Computed values

Crystal; Symmetry; System; Theory; Remark; Result; expt.
nadorite (PbSbO2Cl); -; -; r²SCAN; doubtful: it includes the strain energy of another functional's geometry; energy of formation -1.49 eV per atom; -
Ni2CuSn4; R-3m, #166; (10-11) slab, slab thickness = 7.1 Å; PBEsol; -; work function 4.36 eV; -
V4CrMn; P4/mmm, #123; (110) slab, slab thickness = 6.1 Å; r²SCAN; -; "mean distance to the nearest neighbour 2.429 Å; distance between the film's outermost nuclei 4.058 Å; shortest distance between two atoms 2.355 Å"; -
Pb3CdTe4; Cmmm, #65; point defect Tl_Pb (site 2 of 2), substitution level 1/12; PBEsol; -; substitution energy 0.41 eV; -
In4Al3P3As4; Cm, #8; point defect Ge_Al (site 2 of 3), substitution level 1/9; r²SCAN; doubtful; "net spin moment of the cell 0.333 μB; largest spin moment on one atom 0.049 μB"; -
MnAu2Ag; I-4m2, #119; (100) slab, slab thickness = 8.0 Å; TASK; -; net moment 1.19 μB per atom; -
BaPdP; P-6m2, #187; point defect Vac_Ba^{0}, 24-atom cell, chemical potentials of the pure elements; WC; doubtful: it includes the strain energy of another functional's geometry; defect formation energy 4.79 eV; -
Ni5PdFe2; I4/mmm; -; PBEsol; -; volume 11.2 Å³ per atom; -
Ta3Ru4Al; P4/mmm, #123; (110) slab, slab thickness = 10.8 Å; HSE06; -; theoretical band gap 0.00 eV; -
scheelite-type yttrium orthovanadate; I41/a, #88; point defect Ce_Y, 12.5% Ce doping; r²SCAN; -; "net spin moment of the cell 1 μB; largest spin moment on one atom 0.892 μB"; -
PtNiAl2; Fm-3m; -; MS0; -; theoretical band gap 0.00 eV; -
ordered Cd0.125Zn0.875S; Pm, #6; point defect In_Zn (site 4 of 7), substitution level 1/14; HSE06; doubtful: it includes the strain energy of another functional's geometry; substitution energy 2.16 eV; -
ZnTeMoO6; P21212, #18; -; r2SCAN+D3(BJ); -; "lattice constant a 5.019 Å; lattice constant b 5.246 Å; lattice constant c 8.836 Å"; a = 5.044, b = 5.264, c = 8.919 Å (293 K, diffraction, on the paper's own axes)
ordered Ca3Si0.5Ge0.5O; Fm-3m, #225; -; HSE12s; -; volume 20.9 Å³ per atom; -
monoclinic NiCo2Se4; -; (001) slab, slab thickness = 5.3 Å; PBEsol; -; work function 4.98 eV; -
Ca2TiIr3; P63/mmc, #194; -; r²SCAN; -; density of states within about 0.4 eV of the Fermi level 0.644 states/eV per atom; -
HfCrCo; Amm2, #38; point defect Vac_Hf^{0} (next to 5 Co, 7 Cr and 4 Hf), 36-atom cell, chemical potentials of the pure elements; TM; doubtful: it includes the strain energy of another functional's geometry; defect formation energy 4.13 eV; -
Ba2AgO6I; R-3, #148; point defect Br_I, substitution level 1/4; HSE06; doubtful: it includes the strain energy of another functional's geometry; substitution energy 4.57 eV; -
TaTe2H; R3m, #160; point defect Vac_H^{0}, 28-atom cell, chemical potentials of the pure elements; r2SCAN+rVV10; doubtful: it includes the strain energy of another functional's geometry; defect formation energy 0.58 eV; -
InGa2As3; C2221, #20; (110) slab, slab thickness = 11.0 Å; r²SCAN; -; ionization potential 4.78 eV; -
YInBi2; P4/mmm, #123; -; PET-OMat-S (machine-learned potential); without LO-TO splitting; top optical phonon 140 cm⁻¹; -
LuPO4; I41/a; (001) surface, 13.7 Å film; HISS; doubtful: it includes the strain energy of another functional's geometry; surface energy 0.84 J/m²; -
ordered ZrCuGe0.5Si0.5P; P-4m2, #115; point defect P_Ge^{0}, supercell size: 32 atoms; r²SCAN; -; density of states within about 0.4 eV of the Fermi level 0.201 states/eV per atom; -
Hf4O; C2/c, #15; point defect W_Hf (14-fold site), substitution level 1/24; BEEF-vdW; -; density of states within about 0.4 eV of the Fermi level 0.636 states/eV per atom; -
Zr5Ge3O; P-31m; Pb substituting for Zr (8-fold site), 1 in 30; LDA; -; density of states within about 0.4 eV of the Fermi level 0.493 states/eV per atom; -
ordered In0.25Ga0.5Al0.25As; C2/m, #12; point defect Al_Ga^{0}, 32-atom cell, chemical potentials of the pure elements; LDA; doubtful: it includes the strain energy of another functional's geometry; defect formation energy -0.50 eV; -
SnGeZrF8; Cm, #8; -; r2SCAN-L; -; hole mass (harmonic mean over directions) 1.482 m_e; -
ordered SnS1.8Se0.2; P3m1, #156; -; r²SCAN; -; "theoretical widest gap near the Fermi level 1.126 eV; theoretical gap between filled and empty levels 1.126 eV"; -
Pb5SnTe6; C2/m, #12; -; PBEsol; -; "transverse speed of sound in a polycrystal 1.861 km/s; elastic Debye temperature 191.5 K"; -
MgScAu; P-62m; Ag substituting for Au (next to 3 Mg and 6 Sc), 1 in 9; r2SCAN+SOC; -; density of states within about 0.4 eV of the Fermi level 0.748 states/eV per atom; -
Sc2SiSe; Cmcm, #63; (001) slab, slab thickness = 3.7 Å; HSE06; -; density of states within about 0.2 eV of the Fermi level 0.729 states/eV per atom; -
Na4InBr5; I4/m, #87; -; LDA; doubtful: it includes the strain energy of another functional's geometry; energy of formation -1.56 eV per atom; -